Computed values

DFT (PBE) predicts that Ni5IrFe2 (space group I4/mmm, tetragonal) (at 8 GPa) has a density of states within about 0.2 eV of the Fermi level of 0.897 states/eV per atom, a spin polarisation near the Fermi level of -34.01 % and a largest spin moment on one atom of 2.821 μB.
Experimentally, CsVMo2O8 (P-3m1) has a volume of 18.45 Å³/atom (diffraction). PBEsol+U gives CsVMo2O8 (space group P-3m1) a volume of 19 Å³ per atom.
PET-OMat-S (machine-learned potential) predicts that CoFeB2 (space group Pmn21, orthorhombic) (+1% biaxial strain in the (001) plane) has an energy relative to the unstrained cell of 2.265 meV/atom and a mean in-plane stress, positive in tension of 4.553 GPa.
DFT (PBEsol) predicts that FeHI (space group P63/mmc, hexagonal) (remark: not the ground state; without LO-TO splitting) has a highest zone-center phonon frequency of 1984 cm⁻¹.
WC gives PtAg (space group P-6m2) (+1.5% uniaxial strain along [0001]) a calculated band gap of 0.0 eV.
As measured, TiS3 (P21/m) has a = 4.948, b = 3.379, c = 8.748 Å (single crystal, single-crystal X-ray diffraction, on the paper's own axes). As measured, unstrained TiS3 (P21/m) has a density of 3.22 g/cm³ (pycnometry). PBE+D3(BJ) gives TiS3 (space group P21/m, monoclinic) (+0.75% biaxial strain in the (001) plane) a lattice constant a of 4.934 Å, a lattice constant b of 3.400 Å, a lattice constant c of 8.639 Å, a density of 3.326 g/cm³, a mean distance to the nearest neighbour of 2.249 Å and a shortest distance from Ti to its first shell of neighbours of 2.455 Å.
DFT (PBEsol) predicts that SrZrO2 (space group R3m) has a calculated band gap of 0.3 eV.
SevenNet-l3i5 (machine-learned potential) predicts that In2ScYN4 (space group I4/mmm, tetragonal) has a formation energy of -0.7 eV per atom.
DFT (LDA) predicts that CdPbSe2 (space group R3m, rhombohedral) has a calculated smallest direct gap of 1.490 eV.
PET-OMAD-S+D3(BJ) (machine-learned potential) predicts that ScGa5N6 (space group P3m1, trigonal) has an elastic constant C44 of 54.74 GPa, a Poisson's ratio (Hill average) of 0.312, a longitudinal speed of sound in a polycrystal of 7.027 km/s, a transverse speed of sound in a polycrystal of 3.676 km/s and an elastic Debye temperature of 540.5 K.
DFT (r2SCAN) gives GeSi11 (space group P-4m2, tetragonal) a hole mass (harmonic mean over directions) of 0.212 m_e.
DFT (r2SCAN) gives NbFeAs2Cl2 (space group P-6m2, hexagonal) (spins alternating (10-10) planes) a density of states within about 0.4 eV of the Fermi level of 0.394 states/eV per atom and a largest spin moment on one atom of 2.134 μB.
DFT (LDA) gives YGaAlN3 (space group Cm) (+1.5% uniaxial strain along [001], other dimensions held) a calculated band gap of 2.4 eV.
DFT (LDA) gives cubic perovskite BiAlO3 (space group Pm-3m, cubic) a mean electron effective mass of 0.19 electron masses.
DFT (PBEsol) predicts that IrNa4O4 (space group I4/m, tetragonal) (remark: doubtful: it includes the strain energy of another functional's geometry) has a formation energy of -1.3 eV per atom.
PET-MAD-S 1.6 (machine-learned potential) gives Sc2CdS4 (space group I-4, tetragonal) (remark: without LO-TO splitting) a highest zone-center phonon frequency of 348 cm⁻¹.
DFT (PBE) predicts that VTiC2 (space group R-3m, rhombohedral) (-2% biaxial strain in the (11-20) plane) has a volume of 9 Å³ per atom.
PET-OMat-S (machine-learned potential) predicts that Ga-II (space group I-43d, cubic) (-3% uniaxial strain along [110]) has an energy relative to the unstrained cell of -4.444 meV/atom and a uniaxial stress, positive in tension of -0.521 GPa.
DFT (r2SCAN) gives AlYSc2O6 (space group P-6m2, hexagonal) (on the lattice of Sc2InAlO6) a mean distance to the nearest neighbour of 1.987 Å and a mean distance from the Y site to its 5 nearest neighbours of 2.074 Å.
AM05 predicts that NbTaCN (space group Pmm2, orthorhombic) (+2% uniaxial strain along [010]) has a density of states within about 0.2 eV of the Fermi level of 0.543 states/eV per atom.
DFT (PBEsol) predicts that ordered ScIn0.5Al0.5O3 (space group Cm, monoclinic) has a hole mass (harmonic mean over directions) of 2.901 m_e.
DFT (PBEsol) predicts that GeSiN2O (space group P21, monoclinic) (-2.4% biaxial strain in the (001) plane) has a volume of 12 Å³ per atom.
DFT (r2SCAN) gives Al6Cu2Ir (space group P2/m, monoclinic) (at 4 GPa) a density of states within about 0.2 eV of the Fermi level of 0.301 states/eV per atom.
DFT (PBEsol) gives SbGaPAs (space group Pmm2, orthorhombic) (remark: without LO-TO splitting) a highest zone-center phonon frequency of 315 cm⁻¹.
r²SCAN+rVV10 predicts that GaScO3 (space group R32, rhombohedral) has a mean electron effective mass of 0.47 electron masses.
Experimentally, GeSe (orthorhombic, Pnma) has a band gap of 1.16 eV. LDA (VWN) gives rock-salt GeSe a calculated band gap of 0.0 eV.
PET-OMAD-S (machine-learned potential) predicts that ordered Sc0.4In0.4Al0.2N (space group R3m, rhombohedral) (-2.25% uniaxial strain along [0001]) has a volume of 11 Å³ per atom.
Measurements on unstrained AlAs (F-43m) find a volume of 22.67 Å³/atom (diffraction). PBE+D3(BJ) predicts that AlAs (+4.5% uniaxial strain along [001]) has a volume of 23 Å³ per atom.
PBE+D3(BJ) predicts that GaB5N4As2 (space group Amm2, orthorhombic) has a volume of 13 Å³ per atom.
DFT (PBE) predicts that Au2In (space group P63/mmc) has a density of states within about 0.2 eV of the Fermi level of 0.289 states/eV per atom.
revTPSS gives ordered In0.25Ga0.25Al0.5Sb (space group P1, triclinic) (P1 order with 58% unlike pairs) a mean electron effective mass of 0.04 electron masses.
Experiment gives Co (Fm-3m) a Young's modulus of 199.7 GPa (β (fcc), 298 K) and a C11 of 225 GPa (298 K). Experiment gives Co (P63/mmc) a shear modulus of 76.5 GPa. DFT (PBEsol) predicts that β-Co has a density of states within about 0.2 eV of the Fermi level of 1.140 states/eV per atom, a mean Fermi velocity of 3.760 10⁵ m/s, a spin polarisation near the Fermi level of -73.15 %, a shear modulus (Hill average) of 120.3 GPa, a Young's modulus (Hill average) of 310.5 GPa and an elastic constant C11 of 343.9 GPa.